hexagonal MoSTe (P6₃mc), W dopant on a Mo site, 1 in 8 by MACE-MPA-0+D3(BJ) (machine-learned potential) → substitution energy 0.31 eV
rhombohedral ordered Cd₀.₄Zn₀.₆S₀.₈Se₀.₂ (R3m) by AM05 (remark: doubtful: it includes the strain energy of another functional's geometry) → formation energy -0.64 eV/atom
TiNF (I41md), Nb substituting for Ti, 1 in 10 by GGA-PBEsol → lattice constant a 3.879 Å, lattice constant c 9.898 Å, mean distance from the doped site to its 5 nearest neighbours 1.978 Å, change in volume per atom 1.237 %
tetragonal Ti₂HfN₃ (I4/mmm) by PET-MAD-S 1.6 (machine-learned potential) → lowest optical phonon at the zone centre (negative if imaginary) 131.4 cm⁻¹
Si2N2O (Cmc21), (010) surface, 8.3 Å film by PBEsol+D3 → electron affinity 3.65 eV
trigonal ordered Zn₀.₁₂₅Cd₀.₈₇₅Te (P3m1) by GGA-PBE (remark: doubtful: it includes the strain energy of another functional's geometry) → formation energy -0.37 eV/atom
trigonal Al₃Ga₂InP₆ (P31m) by GGA-PBE → volume 21.7 Å³/atom
monoclinic Pd₂Ni₃Co₂Fe (Pm) by EAM (force field) → shear modulus (Hill average) 55.20 GPa, Young's modulus (Hill average) 148.0 GPa, highest zone-centre vibration of the computed cell 287.3 cm⁻¹, energy of mixing from FeCo2Ni5 and FeCo2Pd5 in the Pm structure 42.39 meV/atom
(112̄0) rhombohedral germanium(II) selenide surface (R3m), 15.7 Å film by TPSS → electron affinity 4.16 eV; vs measured: GeSe (Pnma): electron affinity = 4.27 eV (ionisation energy less the band gap)
rhombohedral Zr₂Hf₂CN₃ (R3m) by GGA-PBE → density of states within about 0.2 eV of the Fermi level 0.283 states/eV per atom
(112̄0) rhombohedral ordered Mg₀.₅Cd₀.₅Se surface (R3m), 8.6 Å film by GGA-PBEsol → electron affinity 4.06 eV
(112̄0) rhombohedral ordered Cd₀.₅Zn₀.₅S surface (R3m), 4.0 Å film by HSE06@PBE → theoretical smallest direct gap 3.385 eV